DFT results

When Ge3Sn2SiN8 [Pm] is calculated with rev-vdW-DF2 (remark: doubtful: the cell and its end members may not have kept one structure), the Ge<sub>3</sub>Si<sub>3</sub>N<sub>8</sub>–Ge<sub>3</sub>Sn<sub>3</sub>N<sub>8</sub> mixing energy (P-6 endmembers as reference) is 56.76 meV atom⁻¹. We ran DFT-LDA on theta-tantalum nitride and found that its density of states within about 0.2 eV of the Fermi energy is 0.039 states/eV per atom. When the (0001) surface of hcp Ni [P63/mmc] (4.1 Å film) is calculated with DFT (PBEsol) (remark: doubtful: it includes the strain energy of another functional's geometry), the surface energy σ is 2.20 J m⁻². In the lab, Ni (Fm-3m) shows a mean surface energy of 2.28 J/m² (solid-vapor surface). We ran DFT (PBE) on the WTaSi<sub>4</sub> (010) surface [Cmmm, orthorhombic] (film thickness 8.0 Å) and found that its density of states within about 0.2 eV of the Fermi energy is 0.379 states/eV per atom. We ran r2SCAN meta-GGA on the Nb<sub>5</sub>TaP<sub>6</sub> (010) surface [Imm2, orthorhombic] (film thickness 10.0 Å) and found that its E<sub>vac</sub> − E<sub>F</sub> is 4.71 eV. We ran DFT-LDA on the ordered Ca<sub>0.75</sub>Sr<sub>0.25</sub> (111) surface [Pm-3m, cubic] (film thickness 9.7 Å) and found that its E<sub>vac</sub> − E<sub>F</sub> is 1.65 eV. When the trinickel silicide (111) surface [Pm-3m, cubic] (film thickness 8.0 Å) is calculated with DFT (PBE) (remark: doubtful: it includes the strain energy of another functional's geometry), the surface energy σ is 1.86 J m⁻². We ran DFT (PBE) on a (001) film of PtAl (about 10 Å thick) and found that its E<sub>vac</sub> − E<sub>F</sub> is 4.50 eV. When a neutral Si vacancy (VSi) (site 1 of 10) in Sn<sub>2</sub>Si<sub>5</sub> [R3m, rhombohedral] (calculated in a cell of 42 atoms) is calculated with r2SCAN meta-GGA, the density of states within about 0.4 eV of the Fermi energy is 0.158 states/eV per atom. We ran DFT-LDA on Ni5Zn2Al3 [P4/mmm] and found that its density of states within about 0.4 eV of the Fermi energy is 0.484 states/eV per atom. When Ga incorporated on the Al sublattice (GaAl) (6-fold site) in theta-alumina [C2/m, monoclinic] (1-in-12 replacement) is calculated with DFT (PBEsol), the a-axis lattice constant is 11.86 Å, the cell parameter along the b axis is 2.935 Å, the unit cell dimension c is 5.650 Å, the ⟨d⟩ from the doped site to its 6 NNs is 1.995 Å and the atomic volume change ΔΩ/Ω<sub>0</sub> is 1.167 %. When Se substituting for Sb (next to 2 Ga and 2 In) in In2GaSb3 [Cm] (1 in 15) is calculated with PBE+D3 (remark: doubtful: it includes the strain energy of another functional's geometry), the ΔE<sub>sub</sub> is -0.46 eV. When the rock-salt lead telluride (001) surface [Fm-3m, cubic] (film thickness 16.1 Å) is calculated with DFT (PBEsol), the ionization energy is 4.56 eV. When PbTe (Fm-3m) is measured, the ionisation energy is 4.9 eV (photoemission threshold). We ran PET-MAD-S 1.6 (machine-learned potential) on the (11-20) surface of AlHfN2F [P-6m2] (11.6 Å film) and found that its surface energy σ is 1.45 J m⁻². When Cd6Hg2SeSTe6 [R3m] is calculated with DFT-LDA, the mass density is 6.480 g/cm3, the average nearest-neighbor distance ⟨d<sub>NN</sub>⟩ is 2.662 Å, the a-axis lattice constant is 8.924 Å, the unit cell dimension c is 21.76 Å, the mean nearest-neighbour (NN) distance of selenium for a coordination number of 4 is 2.645 Å and the mean nearest-neighbour (NN) distance of sulfur for a coordination number of 4 is 2.566 Å. When SrSnO3 [Imma] is calculated with DFT (PBEsol), the computed largest spacing between adjacent energy levels near the Fermi level is 1.857 eV and the computed HOMO-LUMO gap is 1.857 eV. Measurements on SrSnO3 (Pnma) find a band gap of 3.9 eV (powder, 295 K, UV-Vis-NIR reflectance).